Calculated properties

At the DFT-PBEsol level, vacancy-ordered double perovskite Cs2SnCl6 shows a calculated band gap of 2.60 eV. In the lab, it shows an optical gap of 4.39 eV (powder, UV-vis absorption edge).

At the DFT (LDA) level, a (010) slab of Ga4AlAs5 in Cm (4.0 Å film) shows a surface energy σ of 0.68 J/m2.

At the MS2 level, Tl substituting for Hg in HgAl2S4 in I41/amd (1 in 4) (remark: doubtful) shows a total spin magnetic moment of the cell of 0.215 μ_B and a maximum site-projected spin moment of 0.054 μ_B.

According to DFT (LDA), HfZrSn2S8 in Pm has an effective mass of electrons of 0.71 mₑ.

According to DFT-PBEsol, a (010) slab of monoclinic NaOH in P21/m (8.4 Å film) has an electron affinity χ of 1.48 eV.

According to DFT-PBEsol, CaPbTi2O6 in Pmm2 has a static dielectric constant ε0 of 28.5. Experiment gives Ca0.50Pb0.50TiO3 (alloy) a static permittivity of 525 (298 K, approximate, ~80 nm thick polycrystalline film).

According to PBE+D3(BJ), ZrTi2SnS8 in Pm has an average interlayer distance d of 5.655 Å.

At the DFT-PBEsol level, B1 LiCl shows a bulk elastic modulus of 35 GPa. Experiment gives it a bulk modulus of 31.53 GPa (298 K, adiabatic).

At the DFT (LDA) level, a neutral interstitial oxygen atom (O_i) in perovskite NaMgF3 in Pnma (40-atom cell, from the pure elements) (remark: doubtful: it includes the strain energy of another functional's geometry) shows a formation energy E_f of 2.76 eV.

According to DFT-PBEsol, Mg4CdZnO6 in P-3m1 has a cell parameter a of 3.039 Å and a unit-cell edge length c of 15.02 Å.

According to DFT (LDA), As substituting for Ge (next to 2 Ge and 2 Sn) in SnGe5 in Imm2 (under +1.6% of biaxial strain in the (100) plane ({110} on the underlying cubic axes), 20% As) has an electronic density of states near the Fermi level (within about 0.4 eV) of 0.387 states/eV per atom.

According to DFT (LDA), a (100) slab of HInO2 in Pmn21 (4.9 Å film) has a surface energy σ of 1.57 J/m2.

According to DFT-PBEsol, the (001) surface of Ta3Ge5Si in C2 (13.4 Å film) has an avg. NN distance rNN of 2.615 Å, a geometric slab thickness excluding atomic radii of 11.65 Å and a shortest interatomic contact of 2.522 Å.

According to DFT-PBEsol, a (0001) slab of Pt2Ga3 in P-3m1 (21.0 Å film) has a calculated band gap of 0.00 eV.

At the DFT-PBEsol level, Cu substituting for Mg in MgCd3S2Se2 in P3m1 (1 in 4) (remark: doubtful: the moment doesn't fit the electron count, so bands are partly filled on this k-mesh) shows a total spin magnetic moment of the cell of 0.568 μ_B and a maximum site-projected spin moment of 0.196 μ_B.

At the DFT-PBEsol level, Si3Ge in C2 shows a highest zone-center phonon frequency of the computed cell of 494.8 cm⁻¹ and a mixing energy relative to Ge and Si in the P43212 structure of 19.30 meV per atom.

According to PW91, a (11-20) slab of wurtzite InSb (4.7 Å film) (remark: doubtful: it includes the strain energy of another functional's geometry) has a surface energy σ of 0.31 J/m2.

According to AM05, neutral lithium on the niobium site (Li_Nb) (site 1 of 2) in NaLiNb2O6 in R3 (40-atom cell, from the pure elements) (remark: doubtful: it includes the strain energy of another functional's geometry) has a formation energy E_f of 11.45 eV.

At the DFT (LDA) level, a substitutional cadmium impurity at the aluminum site (Cd_Al) (next to 4 Ag and 8 Al) in Ag3Al4 in I4/mmm (1 in 20) (remark: doubtful: it includes the strain energy of another functional's geometry) shows an energy of substitution of 0.37 eV.

According to RPBE, a (100) slab of KAg2SbTe4 in I-42m (11.0 Å film) has a calculated band gap of 0.54 eV.

At the GLLB-SC level, the (100) surface of SnSi2Ge3 in I-4m2 (8.1 Å film, hydrogen-capped) shows a calculated smallest valence-to-conduction band gap at the same k-point of 1.385 eV.

According to DFT-r2SCAN, wurtzite CdTe in P63mc has a calculated band gap of 1.32 eV. In the lab, CdTe (P63mc) shows a band gap of 1.47 eV (film, UV-Vis absorption).

At the HSE06@PBE level, PbBr2 in R-3m shows a calculated band gap of 3.35 eV. As measured, PbBr2 (Pnma) has an optical gap of 3.93 eV (8 K, two-photon excitation spectroscopy).

According to DFT-PBEsol, a substitutional bismuth impurity at the silicon site (Bi_Si) (site 1 of 3) in TiSiC2 in P3m1 (16.7% Bi) (remark: doubtful: the moment doesn't fit the electron count, so bands are partly filled on this k-mesh) has a total spin magnetic moment of the cell of 0.755 μ_B and a maximum site-projected spin moment of 0.149 μ_B.